Computed values

compound & symmetry & case & theory & remark & result & measured \\
\hline
DyAlO3 perovskite & - & - & r2SCAN+rVV10 & - & crystal density 7.83 g/cm^3; energy above the lowest-energy combination of other phases -26 meV/atom & density 7.702 g/cm³ (perovskite, from unit-cell volume) \\
B2 Mg1 Ni5 & Immm & (103) slab, NM calculation & r²SCAN & - & surface energy per unit area 1.93 J/m^2 & - \\
AuSi & Pnma & (201) surface & r²SCAN & - & surface energy per unit area 0.71 J/m^2 & - \\
Au7 Li2 Pd3 & Fmmm & - & r²SCAN & - & calculated electronic band gap 0.00 eV & - \\
Ge2 O6 V1 & C2/c & - & r2SCAN+U & - & ΔH_f -2.01 eV per atom & - \\
Ca1 Ge2 Ni2 & I4/mmm & - & r²SCAN & - & bulk modulus K 97 GPa & - \\
orthorhombic CaTiO3 & - & - & r2SCAN+rVV10 & - & lowest optical phonon frequency 66 cm-1; maximum zone-center phonon frequency with LO-TO splitting 820 cm-1 & - \\
Ga4 Ge1 S4 & Pa-3 & - & HSE06 & - & magnetic moment per atom 0.00 μ_B/atom & - \\
O1 Zn2 Zr4 & C2/m & - & phonons alone in r2SCAN, at 300 K & - & r2SCAN electron mean free path at 300 K, including any spin-orbit correction 1.8 nm; ρ_ph(300 K) 84.45 μΩ·cm & - \\
C1 Li1 Mn1 Na2 O7 P1 & P1 & - & HSE06, on the structure from r2SCAN+U & - & high-frequency dielectric constant ε_∞ 2.47 & - \\
Na2CuO2 & Immm & - & r2SCAN+DMFT at 600 K with no U on the anions, paramagnetic, from the conductivity under 0.5 eV & as a metal, which may be false & effective plasma frequency ω_p from the DMFT optical spectral weight below 0.5 eV 2.07 eV & - \\
Th3Si2 & P4/mbm & - & the bands' velocities (r2SCAN, with PBEsol's spin-orbit correction) & - & plasma frequency (r2SCAN, with any SOC correction) 2.81 eV & - \\
Ga1 Ge2 Na5 & P21/m & - & r²SCAN & - & magnetic moment per atom 0.00 μ_B/atom & - \\
zircon-type ScAsO4 & I41/amd & - & r2SCAN0 & - & volume 11.3 Å³ per atom & - \\
Cu1 O11 V4 & Cm & - & r2SCAN+U with independent particles and r2SCAN+U's gap & - & spread of the absorption onset energy E_onset between polarisations 0.25 eV; high-frequency dielectric constant ε_∞ in the independent-particle approximation 6.88; abs. coeff. (589 nm) 4.58 per μm; photovoltaic efficiency limit for an absorber thickness of 50 nm 11.1 % & - \\
Bi1 Cs1 Hg3 & I4mm & (100) slab & r2SCAN+rVV10 & - & workfunction 3.29 eV & - \\
Cu2 Mn3 S8 Ti1 & R-3m & - & HSE06 & - & calculated electronic band gap 0.00 eV & - \\
cubic Laves phase LaAl2 & Fd-3m & - & r²SCAN & - & r2SCAN Fermi-surface spread of the superconducting gap Δ_k, including any spin-orbit correction 21 %; clean-limit λ_L (r2SCAN, SOC-corrected where applicable) 67 nm; clean-limit coherence length (r2SCAN, with any SOC correction) 120 nm; λ⟨ω²⟩ (r2SCAN, with any SOC correction) 239 meV²; Allen-Dynes logarithmic average frequency ω_ln (r2SCAN, any SOC correction included) 15.5 meV; μ₀H_c(0 K) 32 mT & - \\
B1 Nd1 Pt2 & P6222 & - & r²SCAN & - & volume 17.1 Å³ per atom & volume 16.73 Å³/atom (diffraction) \\
Ag2MgGeTe4 & I-4 & - & r2SCAN's bands fitted to HSE06's (with spin-orbit coupling) & - & input bandgap (HSE06+SOC) 0.93 eV & - \\
chalcopyrite BeSnP2 & - & - & TASK & - & calculated E_g,dir^TASK − E_g,fund^TASK 0.22 eV & - \\
Ni2 Pd1 Zr2 & Immm & - & r²SCAN & - & volume 16.1 Å³ per atom & - \\
Cs1 Te3 Y1 Zn1 & Cmcm & - & r²SCAN & - & maximum directional lattice thermal conductivity at 300 K from the Boltzmann transport equation with r2SCAN 1.54 W/(m·K) & - \\
Cd2ZnSe3 & Cc & - & HSE06 & - & calculated direct gap E_g^dir 1.75 eV & Cd2ZnSe3 (alloy, P63mc): band gap 1.99 eV (295 K, photoluminescence) \\